Simulation summary

evGW0@PBEsol predicts that BaSrBiTaO6 (Cm) has a calculated minimum direct energy gap of 3.778 eV.
DFT-r2SCAN predicts that Ca2IrAgC (P4/mmm) has a unit cell dimension a of 5.137 angstrom, a unit-cell edge length c of 3.822 angstrom, a density ρ of 6.457 g cm⁻³ and an average nearest-neighbor distance of 2.432 angstrom.
r2SCAN-L gives MoC (Cmcm) a cell volume per atom of 11.3 Å^3/atom.
DFT-r2SCAN predicts that Zr3Nb3N4 (R32) (on the lattice of Zr3Mo3N4) has a density of states within about 0.2 eV of the Fermi energy of 0.498 states/eV per atom.
DFT-r2SCAN predicts that KZrAsO5 (C2/c) has an average As-site bond length (4 nearest neighbors) of 1.694 angstrom.
DFT-PBEsol predicts that CsLuS2 (P6_3/mmc) has a calculated band gap of 1.93 eV.
MACE-MPA-0+D3(BJ) (machine-learned potential) predicts that BiSI (C2/m) has a cell volume per atom of 30.4 Å^3/atom. As measured, BiSI (Pnma) has a volume of 29.62 Å³/atom (diffraction).
DFT-r2SCAN gives ordered Ga0.8Al0.2N (I-4m2) a cell volume per atom of 11.2 Å^3/atom.